First-principles data

- Ti6O in P-31m: r2SCAN elastic constant C11 233 GPa, elastic constant C12 111 GPa, elastic constant C13 77.3 GPa, elastic constant C33 279 GPa, elastic constant C44 72.2 GPa, elastic constant C15 19.4 GPa
- NiHfBC in P4/nmm: r2SCAN elastic constant C11 380 GPa, elastic constant C12 192 GPa, elastic constant C13 137 GPa, elastic constant C33 441 GPa, elastic constant C44 99.3 GPa, elastic constant C66 195 GPa
- Zn2Pt5Pd4 in C2/m: r2SCAN elastic constant C44 73.9 GPa, elastic constant C55 50.4 GPa, elastic constant C66 48.2 GPa, elastic constant C15 14.5 GPa, elastic constant C25 9.7 GPa, elastic constant C35 -24.8 GPa
- In5SnBi in P4/mmm: r2SCAN elastic constant C11 50.6 GPa, elastic constant C12 34.8 GPa, elastic constant C13 37.7 GPa, elastic constant C33 58.6 GPa, elastic constant C44 2.5 GPa, elastic constant C66 15.7 GPa
- C22H32Na2O16 in P-1: r²SCAN+rVV10 elastic constant C45 3.5 GPa, elastic constant C46 4.4 GPa, elastic constant C56 1.1 GPa
- tiemannite (HgSe): r²SCAN+rVV10 elastic constant C11 61.8 GPa, elastic constant C12 49.2 GPa, elastic constant C44 19.9 GPa [expt.: C11 = 59.5 GPa (single crystal, 298 K), C12 = 51.05 GPa (0 K, 10 MHz ultrasonic pulse-echo), C44 = 23 GPa (single crystal)]
- C4H12Si in Pnma: r²SCAN+rVV10 elastic constant C11 12.1 GPa, elastic constant C12 4.4 GPa, elastic constant C13 3.6 GPa, elastic constant C22 9.4 GPa, elastic constant C23 3.5 GPa, elastic constant C33 13.6 GPa
- BiAu2Ag2 in C2/m: r2SCAN elastic constant C44 20.1 GPa, elastic constant C55 15.5 GPa, elastic constant C66 19.0 GPa, elastic constant C15 0.3 GPa, elastic constant C25 -7.7 GPa, elastic constant C35 -3.2 GPa
- PtBa4As in I4/mcm: r2SCAN elastic constant C11 49.9 GPa, elastic constant C12 9.3 GPa, elastic constant C13 12.5 GPa, elastic constant C33 60.6 GPa, elastic constant C44 5.1 GPa, elastic constant C66 4.8 GPa
- ordered Ge0.5Si0.5 in P21: r2SCAN elastic constant C46 0.1 GPa
- NiV3(PO4)6 in P1: r²SCAN+U elastic constant C24 -3.6 GPa, elastic constant C25 -5.8 GPa, elastic constant C26 -5.7 GPa, elastic constant C34 -0.5 GPa, elastic constant C35 0.4 GPa, elastic constant C36 -0.3 GPa
- Zn2Mg3Sr2 in C2/m: r2SCAN elastic constant C46 0.2 GPa
- Sn2InLa9 in P4/mmm: r2SCAN elastic constant C11 64.0 GPa, elastic constant C12 27.3 GPa, elastic constant C13 27.3 GPa, elastic constant C33 63.2 GPa, elastic constant C44 30.2 GPa, elastic constant C66 29.4 GPa
- Nb6MnGa2 in P-62m: r2SCAN elastic constant C11 285 GPa, elastic constant C12 109 GPa, elastic constant C13 127 GPa, elastic constant C33 210 GPa, elastic constant C44 77.4 GPa
- C6H8N10O10 in P-1: r²SCAN+rVV10 elastic constant C11 60.0 GPa, elastic constant C12 19.6 GPa, elastic constant C13 27.8 GPa, elastic constant C22 35.9 GPa, elastic constant C23 13.5 GPa, elastic constant C33 31.5 GPa
- PtS2 in Pnma: r2SCAN elastic constant C11 153 GPa, elastic constant C12 68.4 GPa, elastic constant C13 67.8 GPa, elastic constant C22 199 GPa, elastic constant C23 51.5 GPa, elastic constant C33 98.8 GPa
- L10 IrNb: r2SCAN elastic constant C11 452 GPa, elastic constant C12 153 GPa, elastic constant C13 202 GPa, elastic constant C33 472 GPa, elastic constant C44 135 GPa, elastic constant C66 49.2 GPa
- PbHfS3 in Pnma: r2SCAN elastic constant C11 40.0 GPa, elastic constant C12 19.5 GPa, elastic constant C13 19.5 GPa, elastic constant C22 113 GPa, elastic constant C23 15.4 GPa, elastic constant C33 49.3 GPa
- post-perovskite RhCaO3: r2SCAN elastic constant C11 382 GPa, elastic constant C12 105 GPa, elastic constant C13 77.8 GPa, elastic constant C22 229 GPa, elastic constant C23 133 GPa, elastic constant C33 351 GPa
- Mn4BaSb12 in Im-3: r²SCAN+rVV10 elastic constant C11 95.7 GPa, elastic constant C12 16.6 GPa, elastic constant C44 26.7 GPa
- RuMnNbTi in P4mm: r2SCAN elastic constant C11 442 GPa, elastic constant C12 115 GPa, elastic constant C13 122 GPa, elastic constant C33 443 GPa, elastic constant C44 78.2 GPa, elastic constant C66 87.1 GPa
- CuSi2P3 in Cc: r2SCAN elastic constant C11 210 GPa, elastic constant C12 60.6 GPa, elastic constant C13 49.0 GPa, elastic constant C22 208 GPa, elastic constant C23 48.7 GPa, elastic constant C33 214 GPa
- ReCs3O5 in Cmcm: r2SCAN elastic constant C11 59.3 GPa, elastic constant C12 17.1 GPa, elastic constant C13 26.4 GPa, elastic constant C22 41.0 GPa, elastic constant C23 25.1 GPa, elastic constant C33 57.8 GPa
- Ca2Pt2In3Ge in Cm: r2SCAN elastic constant C11 118 GPa, elastic constant C12 48.3 GPa, elastic constant C13 47.4 GPa, elastic constant C22 147 GPa, elastic constant C23 75.6 GPa, elastic constant C33 107 GPa